First-principles data

Formula  Symmetry  Functional  Cell volume per atom [Å^3/atom]  experimental value
MgHgIn4Se8  R3m  r2SCAN+rVV10  26.0  -
Ti6Co7Al17  Fm-3m  r²SCAN  13.6  -
Ag2MgSn3Se4S4  C2/m  r²SCAN  23.8  -
Sc2B3C  Fmmm  r²SCAN  9.5  -
CaIn2S4  Fddd  r2SCAN+rVV10  24.1  CaIn2S4 (Fd-3m): volume = 22.33 Å³/atom (diffraction)
Sr2Ca3Cr2O7  Immm  r²SCAN  13.8  -
BaBi2Te4  Pnma  r2SCAN+rVV10  36.8  -
AcCu8In7O16  Cmcm  HSE  14.4  -
Gd3MgHO5  Cmc21  r²SCAN  14.2  -
Y8Th4Co5Al  Immm  r²SCAN  25.0  -
Fe2GaV3O12  P-1  r2SCAN+U  12.9  -
KIr4Si4  P4/mmm  r²SCAN  15.4  -